Computed values

Within GGA-PBEsol, K4ZnP2 (R-3m) is found to have a theoretical density of 2.050 g/cm³, a ⟨d_NN⟩ of 2.800 Å, an a-axis length of 5.552 Å, a unit cell dimension c of 25.83 Å and a mean Zn-site bond distance (CN = 2) of 2.193 Å. As measured, it has a = 5.664, c = 26.101 Å (diffraction).

Within HSE, Al₆BAs₇ (R3m) is found to have a computed E_g of 1.03 eV.

Within PET-MAD-S 1.6 (machine-learned potential), CaSrNI (R3m) is found to have a K_0 of 49 GPa.

Ir₃Rb₂CsS₆ (Cm) (+1% (001) biaxial strain) was studied in GGA-PBEsol, where its lowest ω_opt(Γ) (< 0 if imaginary) equals 72.73 cm^-1.

Within DD-r2SCANH, Mg5ZnO6 (P-6m2) is found to have a computed E_g of 6.01 eV.

Au2Cd3 (P-3m1) was studied in HSE03, where its mean atomic volume equals 21.6 Å^3/atom.

FeB-type hafnium monosilicide was studied in vdW-DF3-opt2, where its average DOS within approximately ±0.2 eV of the Fermi level equals 0.227 states/eV per atom.

Within GGA-PBEsol, Sn₂Ge₂S₃Se (Cm) (+2% (001) biaxial strain) is found to have a largest Ge–ligand distance in the first coordination shell of 3.202 Å and a strain perpendicular to the (001) plane of -1.284 %.

Within AM05, HgMg₃Te₄ (P4̄3m) (+1.5% uniaxial deformation along [001]) is found to have a lowest ω_opt(Γ) (< 0 if imaginary) of 32.56 cm^-1.

zircon-type hafnium silicate (-3% (001) biaxial strain) was studied in PET-OMat-S+D3(BJ) (machine-learned potential), where its isotropic average of the lattice thermal conductivity tensor at room temperature equals 17.92 W/m·K, its lattice contribution to the thermal conductivity normal to the c axis at room temperature equals 17.95 W/m·K, its lattice thermal conductivity κ_L along c at room temperature equals 17.86 W/m·K and its mean κ_lat of the monoisotopic crystal at room temperature equals 18.06 W/m·K. In the lab, unstrained HfSiO4 (I41/amd) shows a thermal conductivity of 13.3 W/(m K) (polycrystal, 97.6% dense, 303 K, laser flash and hot disk).

Within GGA-PBEsol, Ga₂Sc (Cmcm) is found to have a mean atomic volume of 17.9 Å^3/atom. Experimentally, Ga2Sc (Imma) has a volume of 18.06 Å³/atom (diffraction).

NaLa2AgTe4 (P2/m) was studied in GW (G₀W₀@PBE), where its computed E_g equals 1.77 eV.

CoZr₂Ge (P2₁/m) was studied in HSE, where its formation energy equals -0.50 eV atom⁻¹.

IrRuNb (P6₃/mmc) was studied in r²SCAN, where its formation energy equals -0.39 eV atom⁻¹.

Within PET-OMAD-S+D3(BJ) (machine-learned potential), tetragonal silicon disulfide (+0.8% (110) biaxial strain) is found to have an isotropic average of the lattice thermal conductivity tensor at room temperature of 9.391 W/m·K, a lattice contribution to the thermal conductivity normal to the c axis at room temperature of 8.017 W/m·K, a lattice thermal conductivity κ_L along c at room temperature of 12.14 W/m·K and a mean κ_lat of the monoisotopic crystal at room temperature of 9.542 W/m·K.

Within PET-OMAD-S (machine-learned potential), ScHfB₄ (P6/mmm) is found to have a K_0 of 200 GPa.

Within SOGGA11, Sr₂NF (strontium nitride fluoride) (Fd3̄m) (remark: doubtful) is found to have a harmonic average of the effective mass of holes over crystal directions of 5.232 mₑ.

PtSi (platinum silicide) (Pm3̄m) was studied in PET-MAD-S 1.6 (machine-learned potential), where its mean atomic volume equals 14.3 Å^3/atom. As measured, PtSi (Pnma) has a volume of 14.95 Å³/atom (diffraction).

BiAgO₂ (C2/m) was studied in MACE-MPA-0 (machine-learned potential), where its formation energy equals -0.92 eV atom⁻¹.

Fe₄VNb₃Sb₄ (P4̄3m) was studied in r²SCAN, where its theoretical density equals 8.467 g/cm³, its ⟨d_NN⟩ equals 2.540 Å, its a-axis length equals 5.886 Å, its mean interatomic distance between niobium and its 4 nearest neighbouring atoms equals 2.558 Å and its mean interatomic distance between vanadium and its 4 nearest neighbouring atoms equals 2.523 Å.

LaHI₂ (P6₃/mmc) was studied in rVV10+SOC, where its conduction-band effective mass equals 1.51 mₑ.

Within GGA-PBEsol, Cd₇SeTe₆ (R3m) is found to have a computed E_g of 0.40 eV.

Within HSE12, MgCd3O4 (P-43m) (+1.5% uniaxial strain along [110]) is found to have a computed lowest direct band-gap energy E_dir of 2.229 eV, an E_strained − E_unstrained of 0.779 meV per atom and a uniaxial stress (+ tensile, − compressive) of 1.104 GPa.

TiMo2GaC2 (P63/mmc) was studied in r²SCAN, where its theoretical density equals 7.676 g/cm³, its ⟨d_NN⟩ equals 2.228 Å, its a-axis length equals 2.995 Å, its unit cell dimension c equals 18.57 Å and its mean Ga-site bond distance (CN = 12) equals 2.875 Å.